| Crystal | Symmetry | System | Theory | Result | measured |
|---|---|---|---|---|---|
| MgZn3O4 | Amm2 | - | GGA-PBE | mass per unit volume 4.788 g/cm^3; mean nearest-neighbour (NN) spacing 1.994 Å | - |
| L12 Pt3Fe | - | - | PW91 | magnetic moment per atom 1.1 μ_B/atom | Fe0.25Pt0.75 (alloy, Fm-3m): saturation moment per atom = 0.94 μB (4.2 K, magnetization) |
| GeSi13 | R3m | - | GFN1-xTB (tight binding) | bulk modulus K 83 GPa | - |
| CdMnCl4 | - | sheet, -1% uniaxial strain in its plane, at right angles to a shortest lattice vector | GGA-PBE | magnetic moment per atom 0.8 μ_B/atom | - |